HSE06@PBE run on AlInN2 [#8], +0.8% biaxial strain in the (001) plane finished: computed electronic band gap = 2.21 eV [experimental value: Al0.5In0.5N (alloy, wurtzite, P63mc): optical gap 2.56 eV (film, sputtered on sapphire, degenerate n-type 10^20-10^21 cm-3, Burstein-Moss shifted)]
HSE06@PBE run on LiNaO6Ta2 [#146] finished: computed electronic band gap = 5.21 eV
DFT-LDA run on Al8As7Sb [Pm], -1.2% uniaxial strain along [010] finished: computed electronic band gap = 1.12 eV
GW (G₀W₀@LDA) run on magnesium hydride [#74], started as C2/m finished: computed electronic band gap = 5.19 eV
B3LYP run on Cd2Zn2S3Se [P3m1], +0.5% biaxial strain in the (0001) plane finished: computed electronic band gap = 2.19 eV
DFT (PBEsol) run on GaO3Sc [#62] finished: computed electronic band gap = 4.35 eV
LAK run on HfTiN2 [C2/m] finished: computed electronic band gap = 0.00 eV
WC run on HfMg [#187] finished: computed electronic band gap = 0.00 eV
DFT (PBEsol) run on S5Se3Sn4, two-dimensional (2D) nanosheet finished: computed electronic band gap = 0.92 eV
optB88-vdW run on cubic rhenium trioxide [#221] finished: computed electronic band gap = 0.00 eV [experimental value: band gap 0 eV (a metal, no gap)]
PBE0@PBE run on Al5BN6 [#146], +0.5% biaxial strain in the (0001) plane finished: computed electronic band gap = 6.34 eV
DFT (PBEsol) run on Al4PSb3 [#215], +3% uniaxial strain along [111] finished: computed electronic band gap = 0.62 eV
GW (G₀W₀@PBE) run on Ba2Cl2PRb [#187] finished: computed electronic band gap = 2.23 eV
LDA (VWN) run on Pb2SSe [R-3m] finished: computed electronic band gap = 0.28 eV [experimental value: PbS0.5Se0.5 (alloy, Fm-3m): band gap 0.33 eV (300 K)]
r2SCAN meta-GGA run on AlCu [#166], -2% biaxial strain in the (0001) plane finished: computed electronic band gap = 0.00 eV [experimental value: unstrained AlCu (body-centered orthorhombic): band gap 0 eV (metallic, no gap)]
GW (G₀W₀@PBE) run on AlBaHSi [#156], +3% biaxial strain in the (10-10) plane, other dimensions held (remark: doubtful: the step to a band edge, which was taken from another method's bands, may not hold here) finished: computed electronic band gap = 0.94 eV
DFT (PBEsol) run on CuInTe2 [I-42d] finished: computed electronic band gap = 0.00 eV [experimental value: band gap 0.96 eV]
HSE06@PBE run on Al5InN6 [#156], at 20 GPa finished: computed electronic band gap = 2.81 eV
HSE06 hybrid DFT run on PbInNH2 [P-6m2] finished: computed electronic band gap = 0.00 eV
PBE0 run on Mn2P2S3Se3 [Cm], -0.5% biaxial strain in the (001) plane (remark: doubtful: the step to a band edge, which was taken from another method's bands, may not hold here) finished: computed electronic band gap = 3.01 eV
LAK run on CMo2N3Ru2 [#156], at 4 GPa finished: computed electronic band gap = 0.00 eV
PBE+D3(BJ) run on In2SSe [#187], +1.6% biaxial strain in the (0001) plane, other dimensions held finished: computed electronic band gap = 0.30 eV
HSE06@PBE run on β-germanium nitride [#176], +1.6% uniaxial strain along [0001], other dimensions held finished: computed electronic band gap = 3.06 eV
PBE+D3 run on AlCdInO4 [#160], +2% uniaxial strain along [0001], other dimensions held finished: computed electronic band gap = 0.77 eV
DFT (PBEsol) run on Al3C5Hf3 [#194], +2% biaxial strain in the (0001) plane, other dimensions held finished: computed electronic band gap = 0.00 eV
revTPSS run on Co3RuSi8 [#166], at 8 GPa finished: computed electronic band gap = 0.00 eV
DFT (PBE) run on H2NiZr [#65] finished: computed electronic band gap = 0.00 eV
BLYP run on Hf2O8VW [#65] finished: computed electronic band gap = 0.00 eV
r2SCAN meta-GGA run on BrMn2P [#156] finished: computed electronic band gap = 0.00 eV
PBE0 run on InAlPAs [Pmm2] finished: computed electronic band gap = 2.26 eV
HSE06 hybrid DFT run on Sn2SSe, sheet finished: computed electronic band gap = 1.38 eV
RPBE run on NiPd3Si8 [#65] finished: computed electronic band gap = 0.00 eV